Q: What does r²SCAN+rVV10 give for MoSe₂ (molybdenum diselenide) (space group P6̄m2, No. 187)?
A: The calculated density is 6.231 g/cc, the average distance from each atom to its closest neighbor is 2.527 Å, the cell length a is 3.302 Å, the cell length c is 7.164 Å and the average nearest-neighbor distance at the 3-coordinate Se site is 2.527 Å.
In experiments on MoSe2 (P63/mmc), the density is 6.9 g/cm³.

Task: estimate the DFT (r2SCAN) result for ordered In₀.₅Ga₀.₅P₀.₇₅As₀.₂₅ (space group Cmm2, No. 35).
Answer: calculated density 4.738 g/cc, average distance from each atom to its closest neighbor 2.441 Å, cell length a 8.064 Å, unit cell dimension b 8.090 Å, cell length c 5.769 Å and average nearest-neighbor distance at the 4-coordinate As site 2.524 Å

Q: What does DFT (r2SCAN) give for Sr4MgTe5 (space group R-3m)?
A: The calculated density is 4.769 g/cc, the average distance from each atom to its closest neighbor is 3.256 Å, the cell length a is 4.630 Å, the cell length c is 56.98 Å and the average nearest-neighbor distance at the 6-coordinate Sr site is 3.328 Å.

Task: estimate the hybrid DFT (HSE06) result for CdCu2SiS4 (space group Pmn21).
Answer: calculated density 4.217 g/cc, average distance from each atom to its closest neighbor 2.235 Å, cell length a 7.640 Å, unit cell dimension b 6.508 Å, cell length c 6.270 Å and average nearest-neighbor distance at the 4-coordinate Cd site 2.551 Å
Measurements on it find a density of 4.27 g/cm³ (orthorhombic, X-ray density) and a = 7.609, b = 6.481, c = 6.249 Å (single crystal, 296 K, single-crystal XRD, on the paper's own axes).